[HSE06] BiIrZr (F4̄3m): calculated electronic band gap = 0.91 eV
[r2SCAN+rVV10] Tc2O5F4 (P-1): E_form = -1.76 eV per atom
[r2SCAN+rVV10] TmAgGe₂S₄ (Cm): E_form = -0.88 eV per atom
[r2SCAN] ScNaSi₂O₆ pyroxene: clamped-ion dielectric permittivity ε(∞) = 2.95, min. optical phonon freq. = 100 cm^-1, frequency of the highest optical mode at the Γ point (LO–TO splitting included) = 1150 cm^-1, spectral width with ε′ < 0 between 770 and 1250 cm⁻¹ = 51 cm^-1
[r2SCAN, from the optical spectrum] Sn₂AuCs₂ (C2/c): Drude plasma energy ħω_p = 1.92 eV
[G0W0 with spin-orbit coupling] In₂MgTe₄ (I4̄): calculated electronic band gap = 2.10 eV
[r2SCAN, from the optical spectrum] LuB6 (Pm-3m): Drude plasma energy ħω_p = 5.89 eV
[r2SCAN] ZnCu₂NaS₃ (R3m): calculated density = 4.13 g/cm3, formation energy ΔE_cp relative to the most competing phases = 48 meV per atom, E_coh per atom = 3.43 eV per atom, DOS(E_F) = 0.45 per eV per atom
[PBE] Y₃H₄O₂ (I4/mmm), wavelength: 633, thickness: 10: minimum ħω_p over polarizations = 1.68 eV, energy width ΔE of the transparent range above the lowest plasmon resonance = 0.86 eV, reflectance at 633 nm = 5 %, −ε′/ε″ (633 nm) = 0.00, CIELAB lightness = 37, CIELAB a* = -4
[r2SCAN] WSi₂N₄ (P6₃/mmc): E_form = -1.11 eV per atom
[at 0 K, r2SCAN+rVV10] CdHgSiTe₄ (I4̄): max. clamped EO coefficient r_ij = 9.22 pm/V, clamped (n³r)_max = 286.3 pm/V, maximum ratio of clamped n³r to the dielectric constant in the field direction = 19.30 pm/V
[vdW-DF3-opt2] Bi2SnI2 (R-3m): calculated density = 6.75 g/cm3, formation energy ΔE_cp relative to the most competing phases = 47 meV per atom
[r2SCAN] wakefieldite-(Nd) (VNdO₄): volume per atom = 14.5 Å3/atom; vs experiment: volume 14.39 Å³/atom (diffraction)
[r2SCAN] Rh₆LaGe₄ (P6̄m2): calculated density = 10.04 g/cm3, formation energy ΔE_cp relative to the most competing phases = -41 meV per atom, E_coh per atom = 5.52 eV per atom, DOS(E_F) = 0.34 per eV per atom
[r2SCAN] CoSmGe₂ (Cmcm): calculated density = 8.16 g/cm3, formation energy ΔE_cp relative to the most competing phases = -16 meV per atom, DOS(E_F) = 0.45 per eV per atom
[r2SCAN] Fe₂Mn₂N (P4/mmm): spin polarisation P of the electric current = -35 %, smallest unscreened plasma frequency for any polarisation direction = 2.76 eV, largest principal plasma frequency = 2.82 eV, product of bulk resistivity and electron mean free path = 19.7 10⁻¹⁶ Ω m², best-axis ρλ product = 19.0 10⁻¹⁶ Ω m², resistivity scaling figure of merit ρ_0 × λ (worst axis) = 20.1 10⁻¹⁶ Ω m²
[r2SCAN+rVV10] W₃CsO₉ (P6/mmm): volume per atom = 13.9 Å3/atom
[DD-RSH-CAM with spin-orbit coupling] Na2CdZnP2 (Pmmn): calculated electronic band gap = 1.38 eV
[r2SCAN+rVV10] NbOBr3 (Ama2): volume per atom = 27.9 Å3/atom
[HSE06] ScZn₂SbO₆ (R3): calculated E_g^dir = 4.58 eV, calculated density = 5.90 g/cm3
[r2SCAN+rVV10] NaSe (P63/mmc): volume per atom = 24.6 Å3/atom
[r2SCAN+U] La2CoGaO6 (R-3): E_form = -2.80 eV per atom
[r2SCAN] Li₂RbAsS₄ (I4̄2m): E_form = -0.99 eV per atom
[r2SCAN] 3R-ZrCl₂ (remark: or more): hole effective mass in the heaviest direction = 50 mₑ